## RbLiAl2Se4 (space group No. 9)
HSEsol results
calculated band gap: 3.8 eV

## LiMgIr (space group No. 62)
DFT-r2SCAN results
mean atomic volume: 15 A^3/atom

## NdTiGe (space group P4/nmm)
DFT-PBE results
mean atomic volume: 23 A^3/atom
measured: volume = 22.06 Å³/atom (diffraction)

## Ba2SnTe3 (space group P-3m1)
r²SCAN+rVV10 results
mean atomic volume: 39 A^3/atom